First-principles data

With PBEsol, we obtain for monoclinic copper aluminum molybdenum oxide CuAlMo2O8 (space group P2, #3) a hole effective mass (harmonic mean over directions) of 1.491 m_0.
With r2SCAN, we obtain for trigonal MnSb2O6 (space group P321, #150) a largest single-site spin moment (m_max) of 4.560 μB. Measurements on it find an ordered moment of 4.12 μB (for Mn, 6 K, neutron powder diffraction).
With PBE, we obtain for rhombohedral Li6SbBi (space group R-3m, #166) (+0.5% biaxial strain in the (0001) plane) an average electron effective mass of 0.33 m_0.
With r2SCAN, we obtain for hexagonal tungsten germanide WGe (space group P-6m2, #187) a lowest Γ-point phonon frequency excluding acoustic modes (imaginary reported as negative) of 223.1 cm⁻¹.
With MACE-MPA-0+D3(BJ) (machine-learned potential), we obtain for tetragonal lead zirconium titanium oxide Pb3ZrTi2O9 (space group P4/mmm, #123) (remark: without LO-TO splitting) a highest optical phonon frequency at Γ of 786 cm⁻¹.
Calculations on orthorhombic NbTa5IrPt intermetallic (space group Pmm2, #25) (-1% biaxial strain in the (100) plane) with PBE yield a V/N of 17.1 A^3/atom.
With PBEsol, we obtain for hexagonal Al2NP (space group P-6m2, #187) an average electron effective mass of 0.15 m_0.
With MACE-MPA-0 (machine-learned potential), we obtain for orthorhombic calcium palladium oxide Ca2PdO3 (space group Immm, #71) a formation energy from the elements of -2.23 eV per atom.
Calculations on tetragonal scandium iron phosphide ScFe2P2 (space group P4/nmm, #129) with PBE yield a net spin moment of 0.00 μB per atom.
Calculations on a two-dimensional (2D) nanosheet of lithium aluminum chloride LiAlCl4 (on the lattice of LiGaCl4) with HSE06 yield a calculated Eg (direct) of 6.037 eV.
With MACE-MPA-0 (machine-learned potential), we obtain for trigonal copper gallium aluminum oxide Cu2GaAlO4 (space group P-3m1, #164) a single-crystal elastic constant C44 of 35.17 GPa, a ν_VRH of 0.314, a polycrystalline longitudinal elastic wave velocity vl of 6.563 km/s, a vt (polycrystal) of 3.418 km/s and a θD from elastic constants of 514.1 K.
Calculations on trigonal Pt2CuAl6 intermetallic (space group P-3m1, #164) (at 4 GPa) with TPSS yield a density of states N(E) averaged over approximately EF ± 0.2 eV of 0.331 states/eV per atom.